Calculated properties

Compound & Space group & System & measured & Theory & Atomic volume [Å3/atom] \\
\hline
MgZn2Te3 & P-4m2 & - & - & GGA-PBEsol & 30 \\
ThAu$_{2}$ & No. 191 & at 3 GPa & ThAu2 (P6/mmm) at ambient pressure: volume = 22.25 Å³/atom (diffraction) & SevenNet-0 (machine-learned potential) & 22 \\
Nb$_{2}$IrCo$_{5}$ & No. 38 & - & - & GGA-PBEsol & 12 \\
NiGa$_{2}$Te$_{4}$ & No. 111 & - & - & PET-OMat-S (machine-learned potential) & 30 \\
CdAgPO$_{4}$ & No. 63 & - & - & PET-OMAD-S (machine-learned potential) & 12 \\
CuNbS3 & R3c & - & - & GGA-PBEsol & 18 \\
hexagonal Co2Ge & P63/mmc & at 4.5 GPa & - & SevenNet-0 (machine-learned potential) & 11 \\
antiperovskite Ca3PbO & Pm-3m & - & volume = 22.77 Å³/atom (diffraction) & GGA-PBEsol & 22 \\
Cs$_{2}$PbO$_{3}$ & No. 36 & - & - & SevenNet-0 (machine-learned potential) & 24 \\
barium strontium hafnium oxide (BaSrHf2O6) & Pmm2 & - & - & GGA-PBE & 15 \\
KInP$_{2}$S$_{7}$ & No. 5 & -2.25% biaxial strain in the (001) plane & unstrained KInP2S7 (C2): volume = 24.74 Å³/atom (diffraction) & GGA-PBEsol & 25 \\
yttria & No. 160 & - & Y2O3 (Ia-3): volume = 14.81 Å³/atom (diffraction) & GGA-PBEsol & 15 \\